DFT results

Q: What does DFT (PBEsol) give for AsGa (P6_3/mmc, #194)?
A: The V/N is 19.3 Å³ per atom.
Experimentally, AsGa (F-43m) has a volume of 22.59 Å³/atom (diffraction).

Q: What does DFT (PBE) give for Ca2MnCoO6 (P4/mmm)?
A: The theoretical energy band gap is 0.00 eV.

Q: What does DFT (PBEsol) give for GeSi3W2 (Pm, #6) (+3% [001] uniaxial strain)?
A: The V/N is 14.0 Å³ per atom.

Q: What does DFT (PBEsol) give for Au3Fe3O8 (R32, #155) (-3% biaxial strain in (0001), no Poisson relaxation)?
A: The theoretical energy band gap is 0.00 eV.

Q: What does DFT-LDA give for CdIrO6Sr3 (R-3c, #167) (-0.8% biaxial strain parallel to (0001))?
A: The magnetic moment is 0.06 Bohr magnetons per atom.

Task: estimate the DFT (PBE) result for beta-Ge3N4 (P6_3/m, #176) (-2% [0001] uniaxial strain).
Answer: CBM effective mass 0.24 m₀

Task: estimate the DFT-LDA result for Ag5AsInO6 (P312, #149).
Answer: density of states within about 0.4 eV of the Fermi energy 0.131 states/eV per atom

Q: What does WC give for Ba2FeNbO6 (I4/mmm, #139)?
A: The largest local magnetic moment (spin contribution) is 3.877 μB and the relative energy taking the P4/mmm atomic ordering with 33% unlike-species pairs as zero is -11.28 meV/atom.

Q: What does rev-vdW-DF2 give for Ge4Si5Sn (R3m, #160) (+0.8% biaxial strain parallel to (0001))?
A: The density of states within about 0.2 eV of the Fermi energy is 0.063 states/eV per atom.

Task: estimate the DFT (PBEsol) result for GeO4Si (P-42_1m, #113) (-1.2% biaxial strain parallel to (100)).
Answer: m_h* (harmonic average over directions) 1.328 m₀, strain energy per atom 3.858 meV/atom and half-trace of the in-plane stress tensor (compression negative) -5.627 GPa

Task: estimate the PBE+D3 result for Sn5Bi3 (R3m).
Answer: theoretical energy band gap 0.00 eV

Task: estimate the LAK result for NaNdO6Zr2 (Fm-3m, #225).
Answer: density of states within about 0.2 eV of the Fermi energy 0.833 states/eV per atom, spin polarization near the Fermi level 93.67 % and largest local magnetic moment (spin contribution) 2.988 μB

Task: estimate the MACE-MPA-0 (machine-learned potential) result for MoW2 (Fmmm).
Answer: V/N 15.9 Å³ per atom

Task: estimate the PET-OMAD-S (machine-learned potential) result for C2GeSi (R3m, #160) (-0.5% biaxial strain parallel to (11-20)).
Answer: V/N 11.0 Å³ per atom

Task: estimate the AM05 result for BiLi2NbO6 (R3, #146).
Answer: theoretical smallest valence-to-conduction band gap at the same k-point 1.666 eV

Q: What does r2SCAN meta-GGA give for CdNa2O6Se2 (R-3m, #166)?
A: The CBM effective mass is 0.68 m₀.

Task: estimate the AM05 result for Mg4SSe3 (P3m1, #156).
Answer: theoretical smallest valence-to-conduction band gap at the same k-point 2.760 eV

Q: What does DFT (PBEsol) give for Pt3Cu (Pmmm) (at 7.5 GPa)?
A: The density of states within about 0.2 eV of the Fermi energy is 1.352 states/eV per atom.

Q: What does vdW-DF-C09 give for Na2O (Pn-3m, #224)?
A: The theoretical energy band gap is 0.69 eV.

Q: What does MACE-MPA-0 (machine-learned potential) give for MnNbP2 (P-3m1, #164)?
A: The isotropic shear modulus μ (Hill approximation) is 92.49 GPa, the VRH Young's modulus is 229.6 GPa, the C11 is 209.1 GPa, the C12 is 96.60 GPa, the C13 is 111.5 GPa and the C33 is 297.3 GPa.

Q: What does r2SCAN meta-GGA give for CoNi3Si8 (Pmmm, #47) (remark: doubtful)?
A: The density of states within about 0.4 eV of the Fermi energy is 0.149 states/eV per atom.

Task: estimate the BLYP result for Al2As3In2P (R3m, #160) (-2.4% biaxial strain in (11-20), no Poisson relaxation).
Answer: density of states within about 0.2 eV of the Fermi energy 0.422 states/eV per atom

Q: What does PET-OMat-S (machine-learned potential) give for Au2Ni3Sn2 (C2/m)?
A: The E_form is -0.04 eV atom⁻¹.

Q: What does DFT (PBEsol) give for C15 HfZn2?
A: The E_form is -0.24 eV atom⁻¹.

Q: What does r2SCAN meta-GGA give for Cd7S4Se3 (R3m, #160)?
A: The m_h* (harmonic average over directions) is 0.376 m₀.

Q: What does HSE06@PBE give for H4Li2Pd (I4/mmm, #139) (-1.5% biaxial strain parallel to (001)) (remark: doubtful: the step to a band edge, which was taken from another method's bands, may not hold here)?
A: The theoretical energy band gap is 2.29 eV.

Task: estimate the DFT (PBE) result for Nb2O6SrTa (Amm2, #38) (-1.6% [001] uniaxial strain).
Answer: theoretical energy band gap 0.00 eV

Task: estimate the PET-MAD-S 1.6 (machine-learned potential) result for BaSrF2Cl2 (R-3m).
Answer: V/N 25.6 Å³ per atom

Task: estimate the r²SCAN+SOC result for Sr3Zr2TiO9 (Cmmm) (+2.25% shear strain between [010] and [100]).
Answer: theoretical energy band gap 3.04 eV

Q: What does SevenNet-l3i5 (machine-learned potential) give for CuAl2Se4 (Fd-3m) (remark: without LO-TO splitting)?
A: The highest-frequency Γ mode without LO–TO splitting is 289 cm^-1.

Task: estimate the r²SCAN+rVV10 result for O5TaV (Pm, #6).
Answer: theoretical energy band gap 1.17 eV

Task: estimate the MACE-MPA-0 (machine-learned potential) result for Cd2STe (P3m1, #156) (+4.5% biaxial strain parallel to (0001)).
Answer: strain energy per atom 24.27 meV/atom and half-trace of the in-plane stress tensor (compression negative) 2.589 GPa